Simulation summary

Q: What does r²SCAN give for YNbFe4 [F-43m]?
A: The density of states within about 0.2 eV of the Fermi level is 0.594 states/eV per atom, the spin polarisation near the Fermi level is 1.48 % and the largest spin moment on one atom is 2.300 μB.

Q: What does GGA-PBE give for RuTiSrBaO6 [P4mm] ((110) biaxial strain, ε = -0.75%)?
A: The volume is 12.6 Å³/atom.

Task: estimate the GGA-PBE result for ScVSi2 [Pmn21] (-2% biaxial strain in the (001) plane).
Answer: longest distance from Si to its first shell of neighbours 2.956 Å and strain normal to the (001) plane 1.258 %

Q: What does GGA-PBEsol give for SnSrP [P4/nmm]?
A: The bulk modulus is 46 GPa.

Task: estimate the r²SCAN result for Cu3F2Br4 [I4/mmm].
Answer: density of states within about 0.2 eV of the Fermi level 0.676 states/eV per atom

Task: estimate the MACE-MPA-0 (machine-learned potential) result for Al5Mo3 [Pmmm] (remark: doubtful: it relaxed to a cell whose proportions differ from the given one's by over 8%; without LO-TO splitting).
Answer: top optical phonon 364 cm-1

Q: What does SCAN give for Zr2HfSiS8 [Pmm2] (in the HfZr2TiS8 lattice)?
A: The computed band gap is 0.00 eV.

In experiments on unstrained AlAs (F-43m), the band gap is 2.17 eV (300 K, indirect).
Q: What does GW (G₀W₀@PBE) give for zinc-blende AlAs [F-43m] (-4.5% biaxial strain in the (001) plane)?
A: The computed band gap is 1.69 eV.

Q: What does r²SCAN give for Ge5SnSiC5 [Pm] (-1% axial strain in the [010] direction)?
A: The density of states within about 0.4 eV of the Fermi level is 0.126 states/eV per atom.

Q: What does SevenNet-l3i5 (machine-learned potential) give for CrPAs [C2/m] (+3% [010]/[001] shear strain)?
A: The energy relative to the unstrained cell is 2.211 meV/atom and the shear stress is 1.662 GPa.

Task: estimate the LDA result for Zn2PBr [P-6m2].
Answer: energy of formation -0.17 eV/atom

As measured, SrHfO3 (Pnma) has a band gap of 6.1 eV (film, spectroscopic ellipsometry).
Q: What does PBE0@PBE give for SrHfO3 (strontium hafnate) [Pnma]?
A: The computed band gap is 6.78 eV.

Task: estimate the GGA-PBE result for Ir2MnCrB2 [Amm2].
Answer: net moment 0.33 μB/atom

Task: estimate the GGA-PBE result for an ultrathin sheet of CuBr (cuprous bromide).
Answer: computed smallest direct gap 1.567 eV

Q: What does PET-MAD-S 1.6 (machine-learned potential) give for Ag4NaCl5 [C2/m]?
A: The energy of formation is -0.94 eV/atom.

Task: estimate the HSE result for AlSr4SbO8 [C2/m].
Answer: computed smallest direct gap 4.338 eV